Simulation summary

| formula | symmetry | theory | remark | result | expt. |
|---|---|---|---|---|---|
| Sr2Ir2O7 | Fd-3m | r²SCAN | - | maximum local magnetic moment 0.18 μB; J_s 0.08 T; Fermi-level spin polarization magnitude 59 %; ferromagnetic stabilization energy relative to the lowest competing magnetic order 14 meV per magnetic atom | - |
| Zr36CrGe17N18 | Amm2 | GGA-PBEsol | the magnetic order is undecided | maximum local magnetic moment 2.61 μB; J_s 0.00 T; Fermi-level spin polarization magnitude 0.00 %; ferromagnetic stabilization energy relative to the lowest competing magnetic order -3 meV per magnetic atom | - |
| CsGdMo2O8 | Pccm | r²SCAN | the magnetic order is undecided | maximum local magnetic moment 6.88 μB; J_s 0.00 T; ferromagnetic stabilization energy relative to the lowest competing magnetic order 0.0 meV per magnetic atom | - |
| Zr4Co4Ge7 | I4/mmm | r²SCAN | - | maximum local magnetic moment 0.58 μB; J_s 0.00 T; Fermi-level spin polarization magnitude 0.00 %; ferromagnetic stabilization energy relative to the lowest competing magnetic order -6 meV per magnetic atom | - |
| CrPt11Ge24 | P2/m | r²SCAN | - | maximum local magnetic moment 2.76 μB; J_s 0.00 T; Fermi-level spin polarization magnitude 0.00 %; ferromagnetic stabilization energy relative to the lowest competing magnetic order -12 meV per magnetic atom | - |
| Al7VSi8O28 | P1 | r²SCAN | the magnetic order is undecided | maximum local magnetic moment 1.44 μB; J_s 0.05 T; ferromagnetic stabilization energy relative to the lowest competing magnetic order 0.0 meV per magnetic atom | - |
| α-CuV2O6 | P-1 | r²SCAN+U+rVV10 | - | maximum local magnetic moment 0.71 μB; J_s 0.00 T; ferromagnetic stabilization energy relative to the lowest competing magnetic order -6 meV per magnetic atom | ordered moment 0.7 μB (triclinic, for Cu, 0 K, powder neutron diffraction with NMR extrapolation) |
| NbBe8Sn7As16 | I-4 | r²SCANh | - | maximum local magnetic moment 0.61 μB; J_s 0.02 T | - |
| Cs2Cu3NiF10 | P-1 | r²SCAN+U | - | maximum local magnetic moment 1.73 μB; J_s 0.05 T; ferromagnetic stabilization energy relative to the lowest competing magnetic order -19 meV per magnetic atom | - |
| MgMnO3 | R-3 | r²SCAN+rVV10 | - | maximum local magnetic moment 2.49 μB; J_s 0.00 T; ferromagnetic stabilization energy relative to the lowest competing magnetic order -2 meV per magnetic atom | ordered moment 2.527 μB (for Mn, 3 K, powder neutron diffraction) |
| Gd6Ni12Ga4H | Im-3m | r²SCAN | - | maximum local magnetic moment 7.02 μB; J_s 0.00 T; Fermi-level spin polarization magnitude 0.00 %; ferromagnetic stabilization energy relative to the lowest competing magnetic order -8.5 meV per magnetic atom | - |
| Gd2ZrO5 | Cmcm | r²SCAN | - | maximum local magnetic moment 6.83 μB; J_s 0.00 T; ferromagnetic stabilization energy relative to the lowest competing magnetic order -4 meV per magnetic atom | - |
| SrFeTeO6 | C2 | r²SCAN | - | maximum local magnetic moment 3.12 μB; J_s 0.00 T; ferromagnetic stabilization energy relative to the lowest competing magnetic order -5 meV per magnetic atom | - |
| Tl2Mn2O7 | Fd-3m | r²SCAN | - | maximum local magnetic moment 2.55 μB; J_s 0.58 T; ferromagnetic stabilization energy relative to the lowest competing magnetic order 5 meV per magnetic atom | ordered moment 2.5 μB (polycrystal, for Mn, 50 K, neutron powder diffraction), saturation magnetisation 0.4 T |
| Ag16Cd7FeSi8O32 | C2 | r²SCAN | the magnetic order is undecided | maximum local magnetic moment 3.46 μB; J_s 0.05 T; ferromagnetic stabilization energy relative to the lowest competing magnetic order -4 meV per magnetic atom | - |
| TcCo2In8 | Cmmm | r²SCAN | - | maximum local magnetic moment 1.32 μB; J_s 0.00 T; Fermi-level spin polarization magnitude 0.00 %; ferromagnetic stabilization energy relative to the lowest competing magnetic order -12 meV per magnetic atom | - |